| Compound | Symmetry | Theory | Remark | Result | expt. |
|---|---|---|---|---|---|
| Bi2MnTe4 (manganese bismuth telluride) | R-3m | r²SCAN+rVV10, harmonic | without LO-TO splitting | highest phonon wavenumber at q = 0 (without LO–TO splitting) 157 1/cm | - |
| BaNiF4 | Cmc21 | revPBE+D3 | - | Ni spin moment 1.60 μ_B | ordered moment = 2 μB (for Ni, approximate, moments along b) |
| MnP-type NiSi | Pnma | DFT (LDA) | - | cell length a 5.057 Å; cell length b 3.333 Å; c-axis lattice parameter 5.466 Å | a = 5.186, b = 3.331, c = 5.625 Å (powder X-ray diffraction, on the paper's own axes) |
| ThMn12-type titanium dodecaberyllide | - | BEEF-vdW | - | compression modulus 129 GPa | bulk modulus = 136 GPa (ceramic, ultrasonic velocity) |
| HoAu2 | I4/mmm | B3LYP | - | heat of formation -0.99 eV per atom | - |
| AlB2-type MnB2 | P6/mmm | AM05 | in its own antiferromagnetic order | magnetic moment per atom 0.00 μB/atom | saturation moment per atom = 0.19 μB (per Mn atom, corrected for Mn3B4 impurity) |
| Tl2CdSnSe4 | I-42m | rev-vdW-DF2 | - | cell length a 8.074 Å; c-axis lattice parameter 6.923 Å | a = 8.049, c = 6.857 Å (polycrystal, powder X-ray diffraction) |
| cubic Laves phase HoRh2 | - | BEEF-vdW | - | heat of formation -0.76 eV per atom | - |
| Cs2HgCl4 | Pnma | PBE+D3 | - | heat of formation -1.57 eV per atom | - |
| Th3P4-type La3Te4 | - | B3LYP | - | V/N 34.1 Å³ per atom | volume = 31.79 Å³/atom (diffraction) |
| rock-salt europium monoselenide | - | rVV10 | without LO-TO splitting | highest phonon wavenumber at q = 0 (without LO–TO splitting) 140 1/cm | zone-centre TO phonon = 134 cm⁻¹ (cubic, 2 K, IR measurement) |
| α-manganese(II) molybdate | C2/m | r²SCAN0 | - | V/N 14.2 Å³ per atom | volume = 14.23 Å³/atom (diffraction) |
| HgIn2Se4 | I-4 | revPBE | - | cell length a 6.121 Å; c-axis lattice parameter 11.958 Å | a = 5.764, c = 11.8 Å (defect chalcopyrite, 298 K) |
| monoclinic thallium gallium selenide | - | DFT-r2SCAN | - | cell length a 10.856 Å; cell length b 10.841 Å; c-axis lattice parameter 15.801 Å; β 99.97 ° | a = 10.772, b = 10.771, c = 15.636 Å (monoclinic layered, literature crystal structure, on the paper's own axes) |
| Cr3C2 | Pnma | vdW-DF2 | - | Cr spin moment 0.00 μ_B; C spin moment 0.00 μ_B | - |
| Cs2PdSe8 | I41/acd | HSE06+D3 | - | heat of formation -0.57 eV per atom | - |
| Tl | P63/mmc | HSEsol | - | cell length a 3.486 Å; c-axis lattice parameter 5.408 Å | a = 3.46, c = 5.53 Å (hexagonal) |
| ErPt2 | Fd-3m | r²SCAN0 | - | V/N 18.0 Å³ per atom | volume = 18.11 Å³/atom (diffraction) |
| half-Heusler HfCoSb | F-43m | PBE+U | - | isotropic modulus of rigidity 82.4 GPa; E_iso 207 GPa; isotropic Poisson ratio ν 0.257; c11 272 GPa; c12 76.7 GPa; c13 76.7 GPa | Young's modulus = 192 GPa (sound velocities) |
| cubic perovskite TlMnCl3 | Pm-3m | DFT-PBE | in its own antiferromagnetic order | magnetic moment per atom 0.00 μB/atom | - |
| HfRh3 | Pm-3m | DFT-r2SCAN | - | V/N 15.0 Å³ per atom | volume = 14.96 Å³/atom (diffraction) |
| Ni3Sn-type lanthanum trialuminide | - | DFT-PBE | - | V/N 22.4 Å³ per atom | - |
| LiSrBO3 | P21/c | revPBE | - | heat of formation -2.52 eV per atom | - |
| Mn5Si3-type Y5Si3 | - | PET-MAD (a learned potential that was trained on r²SCAN), at its own relaxed structure and not DFT's | - | V/N 24.8 Å³ per atom | - |
| LiNb3O8 (lithium triniobate) | P21/c | r²SCAN+D3 | - | ion-clamped dielectric constant 5.19 | - |
| Cr3Si (trichromium silicide) | Pm-3n | vdW-DF-cx | - | compression modulus 263 GPa | - |
| farringtonite Mg3(PO4)2 | P21/c | MACE-MPA-0 (a learned potential that was trained on PBE), at its own relaxed structure and not DFT's | - | V/N 12.7 Å³ per atom | volume = 12.24 Å³/atom (296 K, diffraction) |
| tetragonal bismuthyl bromide | - | HSE06, corrected for spin-orbit coupling | - | heat of formation -0.95 eV per atom | formation enthalpy = -297 kJ/mol |
| stibnite Sb2S3 | Pnma | DFT (LDA) | without LO-TO splitting | highest phonon wavenumber at q = 0 (without LO–TO splitting) 323 1/cm | - |
| orthorhombic potassium tetrathioantimonate | - | r²SCAN+D3 | - | heat of formation -1.10 eV per atom | - |
| AuGa2 | Fm-3m | PET-MAD, Reuss's bound at 300 K, on a structure that the potential relaxed and DFT didn't | - | compression modulus 84 GPa | - |
| D022 TaPd3 | I4/mmm | revPBE+D3 | - | V/N 14.8 Å³ per atom | volume = 15.01 Å³/atom (diffraction) |